{"formula": "(110) Fe2O6PbSn surface", "sg": "Pmn21", "case": "8.9 Å thin film", "xc": "r2SCAN", "remark": "not the ground state", "net magnetic moment [μB per atom]": 0.90}
{"formula": "CoHfMnNb", "sg": "F-43m", "xc": "PBEsol", "elastic Debye temperature [K]": 343.5}
{"formula": "Co2NiSi5V", "sg": "P3m1", "case": "substitutional germanium on the silicon site (site 1 of 5), 1/20 substitution", "xc": "r2SCAN", "substitution energy [eV]": 0.71}
{"formula": "BaNiGa3", "sg": "I4mm", "case": "(100) surface, 6.6 Å film", "xc": "GAM", "density of states within about 0.2 eV of the Fermi level [states/eV per atom]": 0.734}
{"formula": "RaCrS2", "sg": "P4/nmm", "case": "(001) surface, 9.1 Å film", "xc": "PBEsol", "density of states within about 0.2 eV of the Fermi level [states/eV per atom]": 0.146, "spin polarisation near the Fermi level [%]": 63.79, "largest spin moment on one atom [μB]": 3.233}
{"formula": "(110) Bi2OSr3 surface", "sg": "Cmcm", "case": "11.3 Å thin film", "xc": "HSE06", "remark": "doubtful", "density of states within about 0.2 eV of the Fermi level [states/eV per atom]": 0.121}
{"formula": "Hf2Se5Te3Ti2", "sg": "Pm", "case": "ultrathin sheet, thickness 1 layer", "xc": "r2SCAN+D3(BJ)", "formation energy [eV per atom]": -1.12}
{"formula": "(010) AlGa5N3Sb3 surface", "sg": "Cm", "case": "16.7 Å thin film", "xc": "r2SCAN+D3(BJ)+SOC", "electron affinity [eV]": 4.02}
{"formula": "GaGeO3", "sg": "P-31m", "xc": "MACE-MPA-0 (machine-learned potential)", "bulk modulus [GPa]": 128}
{"formula": "Al6As3GaP4", "sg": "R3m", "case": "neutral interstitial hydrogen atom, relative to the pure elements, supercell of 42 atoms", "xc": "r2SCAN", "formation energy [eV]": 1.90}
{"formula": "MnP-type PtSi", "case": "substitutional silver on the silicon site, 1/16 substitution", "xc": "HSE06", "density of states within about 0.4 eV of the Fermi level [states/eV per atom]": 0.172}
{"formula": "CHo2O2P2", "sg": "C2/m", "xc": "PBEsol", "volume [Å³ per atom]": 16.9}
{"formula": "(100) MgSSe2Zn2 surface", "sg": "I-4m2", "case": "6.0 Å thin film", "xc": "HSE06", "electron affinity [eV]": 3.27}
{"formula": "orthorhombic KNbO3", "case": "substitutional germanium on the niobium site, 1/8 substitution", "xc": "r2SCAN+D3(BJ)", "substitution energy [eV]": 6.88}
{"formula": "As2BaCuMg", "sg": "I-4m2", "xc": "MACE-MPA-0 (machine-learned potential)", "elastic constant C44 [GPa]": 17.12, "Poisson's ratio (Hill average)": 0.319, "longitudinal speed of sound in a polycrystal [km/s]": 3.448, "transverse speed of sound in a polycrystal [km/s]": 1.778, "elastic Debye temperature [K]": 205.7}
{"formula": "B4S4SeTe3", "sg": "P1", "xc": "r2SCAN", "hole mass (harmonic mean over directions) [m_e]": 0.556}
{"formula": "(110) NiPd2Te2 surface", "sg": "Ibam", "case": "10.9 Å thin film", "xc": "HISS", "calculated band gap [eV]": 0.00}
{"formula": "Al3GeSc2Si", "sg": "Cm", "xc": "LDA", "volume [Å³ per atom]": 16.4}
{"formula": "BaSi2", "sg": "Pnma", "expt.": "band gap = 1.24 eV (diffuse reflectance)", "xc": "LDA", "calculated widest gap near the Fermi level [eV]": 0.599, "calculated gap between filled and empty levels [eV]": 0.599}
{"formula": "Pt9Sc2Zn", "sg": "P4/mmm", "xc": "r2SCAN+SOC", "density of states within about 0.4 eV of the Fermi level [states/eV per atom]": 0.653}
{"formula": "Mo3S7SeTi", "sg": "Pm", "case": "neutral sulfur on the molybdenum site (next to 5 S and 1 Se), 24-atom host supercell", "xc": "HSEsol", "density of states within about 0.4 eV of the Fermi level [states/eV per atom]": 0.237}
{"formula": "(010) C6Ti5Zr surface", "sg": "C2/m", "case": "13.9 Å thin film", "xc": "r2SCAN", "density of states within about 0.2 eV of the Fermi level [states/eV per atom]": 0.291}
{"formula": "(10-10) SnTiZr surface", "sg": "P-62m", "case": "12.9 Å thin film", "xc": "r2SCAN+SOC", "density of states within about 0.2 eV of the Fermi level [states/eV per atom]": 0.979}
{"formula": "Al2Fe3Ge", "sg": "P63/mmc", "xc": "PBEsol", "remark": "without LO-TO splitting", "highest zone-center phonon frequency [cm⁻¹]": 407}